Calculated properties

Within r2SCAN+SOC, YZn3Ga4 (P4/mmm) is found to have a volume of 17.9 Å³/atom.
Within r2SCAN+D3(BJ), PdTeIBr (P21/m, No. 11) is found to have a volume of 28.6 Å³/atom.
Within PBE0, PdRb2Se2 (Immm, No. 71) is found to have a volume of 29.8 Å³/atom.
AgCuCa10 (I4/mmm, No. 139) was studied in DFT-PBEsol, where its volume equals 34.1 Å³/atom.
Cu2Sn (P-3m1) was studied in r2SCAN+SOC, where its volume equals 15.6 Å³/atom.
Ag2SrP (I-4m2, No. 119) was studied in DFT-PBEsol, where its volume equals 23.0 Å³/atom.
Within DFT-PBEsol, ScInN2 (C2/m) is found to have a volume of 11.9 Å³/atom.
InCuAuZr (F-43m, No. 216) was studied in HSE03, where its volume equals 18.1 Å³/atom.
D022 Pd3V (I4/mmm, No. 139) was studied in vdW-DF2, where its volume equals 16.0 Å³/atom. In the lab, it shows a volume of 14.34 Å³/atom (diffraction).
Within DFT-r2SCAN, Ga2Rh2YC (Fmmm, No. 69) is found to have a volume of 16.7 Å³/atom.
Within DFT-PBEsol, VTa2C3 (P-3m1, No. 164) is found to have a volume of 10.3 Å³/atom.
PdS2Cl6 (P-1, No. 2) (3 GPa) was studied in rVV10, where its volume equals 22.2 Å³/atom.
MgHg3SSe2Te (Cm) (-2.4% biaxial strain in the (100) plane) was studied in DFT-PBEsol, where its volume equals 27.8 Å³/atom.
Within DFT (LDA), ordered Rb0.5K0.5Br (Fm-3m, No. 225) is found to have a volume of 29.8 Å³/atom.
Within HISS, RuB2 (Pmmn) (-1% biaxial strain in the (100) plane) is found to have a volume of 8.6 Å³/atom. When unstrained RuB2 (Pmmn) is measured, the volume is 8.97 Å³/atom (diffraction).
Within PET-OMAD-S (machine-learned potential), ordered In0.5Ga0.5Sb (R3m, No. 160) is found to have a volume of 31.6 Å³/atom.